At the OFR2 level, rhombohedral Zn3Mg2SSe4 [R3m, rhombohedral] shows a calculated bandgap of 1.8 eV.
At the HSE06 level, ThCr2Si2-type Pd2BaAs2 [I4/mmm, tetragonal] (at p = 1.5 GPa) shows a calculated bandgap of 0.0 eV. As measured, Pd2BaAs2 (I4/mmm) at ambient pressure has a band gap of 0 eV (a metal, no gap).
At the HISS level, rhombohedral SbBS [R-3m, rhombohedral] shows a calculated bandgap of 0.0 eV.
According to HSE06, monoclinic Al6CuRu2 [C2/c, monoclinic] (-1% [010] uniaxial strain) has a calculated bandgap of 0.0 eV.
At the HSE06 level, tetragonal BeHg2Te3 [I4/mmm, tetragonal] shows a calculated bandgap of 0.0 eV.
According to WC, monoclinic AgCuPt6Fe2 [Cm, monoclinic] has a calculated bandgap of 0.0 eV.
According to r²SCAN50, monoclinic C2H8MgN2O4Se2 [P21/c, monoclinic] (at p = 8 GPa) has a calculated bandgap of 7.1 eV.
According to PBEsol, cubic Ba3GeO [Pm-3m, cubic] has a calculated bandgap of 0.0 eV. When Ba3GeO (orthorhombic inverse perovskite, Pnma) is measured, the band gap is 0.58 eV (ceramic, 300 K, diffuse reflectance).
At the HSE06 level, monoclinic Mo2V4ZrHfC6 [Pm, monoclinic] (lattice parameters set to HfZrTa4Mo2C6 values) shows a calculated bandgap of 0.0 eV.
According to r2SCAN, tetragonal Cu3CrLa2P4 [P-4m2, tetragonal] has a calculated bandgap of 0.0 eV.
At the HSE06 level, YAuSi [P63/mmc] shows a calculated bandgap of 0.0 eV.
According to HISS, hexagonal V2Lu [P6/mmm, hexagonal] (lattice parameters set to UV2 values) has a calculated bandgap of 0.0 eV.
According to LAK, tetragonal NaK3Cl8F4 [I4/mmm, tetragonal] has a calculated bandgap of 2.9 eV.
At the HSE06 level, rhombohedral HfTaCa2O6 [R3, rhombohedral] shows a calculated bandgap of 0.0 eV.
According to HSE06, trigonal Sr3Al3Ge2NbO14 [P321, trigonal] has a calculated bandgap of 5.6 eV.
According to HSE06+D3(BJ), triclinic C6Cl4F8N2O6 [P-1, triclinic] has a calculated bandgap of 5.7 eV.
At the LDA level, trigonal Al4In2N5As [P3m1, trigonal] shows a calculated bandgap of 0.0 eV.
According to HSE06, orthorhombic Cu2LaCaSi4 [Amm2, orthorhombic] has a calculated bandgap of 0.0 eV.
At the vdW-DF-cx level, tetragonal ZnMn [P4/mmm, tetragonal] shows a calculated bandgap of 0.0 eV.
At the PBEsol level, rhombohedral Al8PtCoMo2 [R3, rhombohedral] (-1.5% biaxial strain parallel to (10-10)) shows a calculated bandgap of 0.0 eV.
According to LDA, Bi5SiS4 [I4/m] has a calculated bandgap of 0.0 eV.
According to rVV10, triclinic C14H14N4O4 [P-1, triclinic] (at p = 1 GPa) has a calculated bandgap of 1.6 eV.
According to mBEEF, cubic Laves phase Ir2La has a calculated bandgap of 0.0 eV. As measured, it has a band gap of 0 eV (a metal, no gap).
According to PBEsol, orthorhombic CuCo5Nb6 [Immm, orthorhombic] has a calculated bandgap of 0.0 eV.
At the MS2 level, a freestanding sheet of AgSbGa2S5 shows a calculated bandgap of 0.0 eV.
At the rVV10 level, monoclinic tetraphosphorus nonasulfide [P21/c, monoclinic] (uniaxially strained by +2% along [100], zero transverse strain) shows a calculated bandgap of 2.2 eV.
At the HSE06 level, orthorhombic lithium cyanide [Pmmn, orthorhombic] shows a calculated bandgap of 5.8 eV.
According to r2SCAN, hexagonal sodium carbide [P-6m2, hexagonal] has a calculated bandgap of 0.0 eV.
At the optPBE-vdW level, tetragonal Mn5WZr4 [P4/mmm, tetragonal] (lattice parameters set to Ti4WMn5 values) shows a calculated bandgap of 0.0 eV.
According to r2SCAN, orthorhombic PdNiLa4N4 [Cmmm, orthorhombic] has a calculated bandgap of 0.0 eV.
At the r²SCAN+D3(BJ) level, orthorhombic Ag3PSe4 [Pmn21, orthorhombic] (+1.6% biaxial strain parallel to (100)) shows a calculated bandgap of 0.8 eV.
According to MN15, trigonal NiSr2F6 [P-3m1, trigonal] has a calculated bandgap of 7.8 eV.